DFT results

According to Stillinger-Weber (force field), orthorhombic ordered HgS0.6Se0.2Te0.2 (Imm2) (remark: without LO-TO splitting) has a highest zone-center phonon of 343 cm-1.

According to DFT-PBE, cubic GaN (+1.6% uniaxial strain along [001]) (remark: without LO-TO splitting) has a highest zone-center phonon of 512 cm-1. Measurements on unstrained GaN (F-43m) find a highest zone-centre phonon of 552 cm⁻¹.

According to DFT-PBE, tetragonal O6 Pb1 Sr2 Zr1 (P4/mmm) (remark: without LO-TO splitting) has a highest zone-center phonon of 748 cm-1.

At the DFT-PBEsol level, tetragonal Nb1 P1 (I4_1md) (remark: without LO-TO splitting) shows a highest zone-center phonon of 391 cm-1. As measured, it has a highest zone-centre phonon of 389.2 cm⁻¹ (non-centrosymmetric body-centred tetragonal (NbAs type), single crystal, 300 K, polarized micro-Raman).